Simulation summary

formula  space group  case  observed  theory  remark  result
rhombohedral N2 Y3  R-3m, #166  -  -  LDA  -  lowest zone-centre optic mode frequency (negative when imaginary) 94.84 cm-1
tetragonal palladium silicide  I4/mmm, #139  -  Pd2Si (P-62m): volume = 13.94 Å³/atom (diffraction)  PET-OMAD-S (machine-learned potential)  -  atomic volume 13.8 A^3/atom
In2Sc3N5  C2/m  -  -  r²SCAN  -  average electron effective mass 0.53 m_0
cubic Al1 Mg1 Sr1 Zn1  F-43m, #216  external pressure of 1.5 GPa  -  WC  -  average DOS within approximately ±0.2 eV of the Fermi level 0.326 states/eV per atom; mean magnitude of the group velocity on the Fermi surface 8.768 10⁵ m/s
monoclinic As2 Sn2 Te5  Cm, #8  -  -  r²SCAN  -  heat of formation -0.06 eV per atom
tetragonal Hf1 Te1  I4₁md, #109  -  -  PET-OMat-S (machine-learned potential)  -  maximum zone-centre vibrational frequency of the computational cell 188.4 cm-1
IrPdO2  R-3m  -  -  vdW-DF3-opt1  -  atomic volume 12.5 A^3/atom
trigonal As2 In4 N1 P1  P3m1, #156  -1.5% (10-10) biaxial strain  -  r²SCAN  -  lowest zone-centre optic mode frequency (negative when imaginary) 33.06 cm-1
α-boron  R-3m, #166  -2.4% (0001) biaxial strain  unstrained B (R-3m): volume = 7.32 Å³/atom (diffraction)  PBEsol  -  atomic volume 6.8 A^3/atom
TaCr2Mn  F-43m  +1.2% biaxial strain in the (111) plane  -  rSCAN  -  average DOS within approximately ±0.2 eV of the Fermi level 0.513 states/eV per atom; mean magnitude of the group velocity on the Fermi surface 2.524 10⁵ m/s
beta-molybdenum monoboride  -  -1.6% (001) biaxial strain  -  r²SCAN  -  average DOS within approximately ±0.2 eV of the Fermi level 0.400 states/eV per atom; mean magnitude of the group velocity on the Fermi surface 6.375 10⁵ m/s; strain energy 10.55 meV atom⁻¹; average in-plane stress (σxx + σyy)/2 (tensile > 0) -10.60 GPa
rhombohedral Nb2 Ru3 Sn2  R3m, #160  -  -  r²SCAN  doubtful: the gap is so narrow that the bands may be inverted  average electron effective mass 0.27 m_0